HSE06+D3(BJ) gives a neutral indium-site vacancy (site 1 of 4) in In2SeS (Imm2, No. 44) (32-atom cell) a calculated largest eigenvalue gap in the neighborhood of the Fermi level of 1.481 eV and a calculated HOMO-LUMO gap of 0.000 eV.
DD-RSH-CAM predicts that Cd3ZnSe2Te2 (Pm, No. 6) has a calculated largest eigenvalue gap in the neighborhood of the Fermi level of 1.721 eV and a calculated HOMO-LUMO gap of 1.721 eV.
Experiment gives Ga0.25Al0.75As (alloy, F-43m) a band gap of 2.0 eV (300 K, indirect, Schottky barrier photoresponse). r2SCAN0 gives GaAl3As4 (I-42m, No. 121) a calculated largest eigenvalue gap in the neighborhood of the Fermi level of 2.912 eV and a calculated HOMO-LUMO gap of 2.912 eV.
HSE gives aluminum-site beryllium in Ga3AlBAs5 (Imm2, No. 44) (1 in 5) (remark: doubtful: the k-mesh, or the interpolation on it, may be too coarse) a calculated largest eigenvalue gap in the neighborhood of the Fermi level of 1.221 eV.
When LuVO4 (I41/amd) is measured, the band gap is 3.76 eV (optical absorption). LDA predicts that scheelite-type lutetium orthovanadate (I41/a, No. 88) has a calculated largest eigenvalue gap in the neighborhood of the Fermi level of 2.496 eV and a calculated HOMO-LUMO gap of 2.496 eV.
In the lab, BeSe (F-43m) shows a band gap of 4.2 eV. HSE06+D3(BJ) predicts that BeSe (P4/nmm) has a calculated largest eigenvalue gap in the neighborhood of the Fermi level of 3.487 eV and a calculated HOMO-LUMO gap of 3.487 eV.
sX-LDA gives the neutral rubidium self-interstitial in RbSnCl2I (P-1, No. 2) (30-atom cell) (remark: doubtful: a hybrid seldom loses a moment, so this one has probably kept a false state from its start) a calculated largest eigenvalue gap in the neighborhood of the Fermi level of 2.060 eV, a calculated HOMO-LUMO gap of 0.000 eV, a M_tot per cell of 0.000 μ_B and a largest atomic spin magnetic moment of 0.000 μ_B.
DSH predicts that neutral antisite magnesium on the cadmium sublattice in MgCd2SnO4 (Amm2, No. 38) (32-atom cell) (remark: doubtful: a label or description may not fit the structure that was computed) has a calculated largest eigenvalue gap in the neighborhood of the Fermi level of 1.661 eV.
As measured, undoped Cu2CdGeSe4 (α, stannite type, I-42m) has a band gap of 1.2 eV. HSE gives germanium-site molybdenum in stannite copper cadmium germanium selenide (I-42m, No. 121) (1 in 5) a calculated largest eigenvalue gap in the neighborhood of the Fermi level of 0.992 eV, a calculated HOMO-LUMO gap of 0.992 eV, a M_tot per cell of 2 μ_B and a largest atomic spin magnetic moment of 1.513 μ_B.
r²SCAN predicts that Na2SrThTe4 (P2/m) has a calculated largest eigenvalue gap in the neighborhood of the Fermi level of 1.712 eV and a calculated HOMO-LUMO gap of 1.712 eV.
HLE17 predicts that AlCl3 (aluminum chloride) (R-3, No. 148) has a calculated largest eigenvalue gap in the neighborhood of the Fermi level of 6.202 eV and a calculated HOMO-LUMO gap of 6.202 eV.
BLYP gives gold-site germanium (site 1 of 2) in KAuCl4 (potassium tetrachloroaurate) (P21/c, No. 14) (1 in 4) a calculated largest eigenvalue gap in the neighborhood of the Fermi level of 2.553 eV and a calculated HOMO-LUMO gap of 0.301 eV.
Experiment gives Bi2OS2 (P4/nmm) an optical gap of 0.99 eV (from a Tauc plot that assumes a direct transition, at an unstated temperature, by diffuse reflectance, on a powder). LDA gives sulfur-site iodine (4-fold site) in Bi2OS2 (Cmme, No. 67) (1 in 12) a calculated largest eigenvalue gap in the neighborhood of the Fermi level of 0.732 eV and a calculated HOMO-LUMO gap of 0.000 eV.
HSE gives a neutral sulfur-site vacancy (site 5 of 10) in KTaS5 (P21/c, No. 14) (56-atom cell) a calculated largest eigenvalue gap in the neighborhood of the Fermi level of 1.997 eV and a calculated HOMO-LUMO gap of 1.997 eV.
SCAN+rVV10 gives neutral antisite copper on the arsenic sublattice in CuAsO4 (I-4, No. 82) (24-atom cell) a calculated largest eigenvalue gap in the neighborhood of the Fermi level of 0.706 eV and a calculated HOMO-LUMO gap of 0.706 eV.
In the lab, undoped TiO2 (anatase, I41/amd) shows a band gap of 3.2 eV (bulk). TM gives Ni substituting for Ti in ramsdellite TiO2 (Pnma) (1 in 8) a calculated largest eigenvalue gap in the neighborhood of the Fermi level of 1.234 eV and a calculated HOMO-LUMO gap of 1.234 eV.